Computed values

With GFN1-xTB (tight binding), we obtain for SnSi5C6 [P3m1] (-2.4% (0001) biaxial strain) a cell volume per atom of 11.2 Å³ per atom. Calculations on GaInPSb [P3m1] with PET-MAD-S 1.6 (machine-learned potential) yield a cell volume per atom of 27.2 Å³ per atom. Calculations on Mo3WN4 [P-6m2] (+1.5% (0001) biaxial strain) with PBE yield a cell volume per atom of 10.4 Å³ per atom. Calculations on HgZnTe2 [P-4m2] (+1% (001) biaxial strain) with WC yield a cell volume per atom of 31.2 Å³ per atom. With r2SCAN, we obtain for ZrLu3P4 [Pm-3m] a cell volume per atom of 20.2 Å³ per atom. Calculations on ZrHf2O6 [P-3m1] (at 15 GPa) with PBE yield a cell volume per atom of 10.4 Å³ per atom. Calculations on NbZr2HfO8 [Pmm2] (+3% uniaxial deformation along [100]) with PBE yield a cell volume per atom of 11.3 Å³ per atom. Calculations on Na2V2O3S3 [R3m] with PBEsol yield a cell volume per atom of 14.5 Å³ per atom. Calculations on Ta2S5 [C2/m] with SevenNet-l3i5 (machine-learned potential) yield a cell volume per atom of 25.7 Å³ per atom. When BiScO3 (C2) is measured, the volume is 13.73 Å³/atom (diffraction). Calculations on BiScO3 [P6_3/mmc] with PET-MAD-S 1.6 (machine-learned potential) yield a cell volume per atom of 15.3 Å³ per atom. In experiments on TlCl (Pm-3m), the volume is 29.68 Å³/atom (diffraction). With PBE, we obtain for TlCl [F-43m] a cell volume per atom of 46.6 Å³ per atom. As measured, PbTe (Fm-3m) has a volume of 29.18 Å³/atom (diffraction). Calculations on lead(II) telluride (PbTe) [P6_3/mmc] with PBE yield a cell volume per atom of 36.0 Å³ per atom. With MACE-MPA-0 (machine-learned potential), we obtain for Zn3CuO4 [Cm] a cell volume per atom of 12.3 Å³ per atom. Calculations on Zn2RuSc [Fm-3m] with revPBE yield a cell volume per atom of 15.8 Å³ per atom. When KTaO3 (Pm-3m) is measured, the volume is 12.69 Å³/atom (298 K, diffraction). Calculations on potassium tantalum oxide (KTaO3) [R3m] with vdW-DF-C09 yield a cell volume per atom of 12.7 Å³ per atom. With PBEsol, we obtain for AlCu2Ag2 [R3m] a cell volume per atom of 14.4 Å³ per atom. Calculations on Nb2Ag2O3Se3 [R3] (at 8 GPa) with SevenNet-l3i5 (machine-learned potential) yield a cell volume per atom of 16.9 Å³ per atom. With PBE, we obtain for ZnTlY3P4 [P-43m] (at 1 GPa) a cell volume per atom of 29.6 Å³ per atom. With PBEsol, we obtain for AlP [P63/mmc] a cell volume per atom of 19.5 Å³ per atom. Calculations on Co8Ta3Ti [P3m1] (-0.75% uniaxial deformation along [0001]) with EAM (force field) yield a cell volume per atom of 13.0 Å³ per atom. With rev-vdW-DF2, we obtain for InGaCa2 [Amm2] a cell volume per atom of 27.6 Å³ per atom. With optB88-vdW, we obtain for Mo3Nb [Cmmm] a cell volume per atom of 16.3 Å³ per atom. Calculations on ScLa [P4/mmm] (-1% (001) biaxial strain) with optB88-vdW yield a cell volume per atom of 30.3 Å³ per atom. In experiments on LiBr (Fm-3m), the volume is 20.81 Å³/atom (diffraction). With r2SCAN, we obtain for rock-salt lithium bromide [Fm-3m] a cell volume per atom of 20.8 Å³ per atom.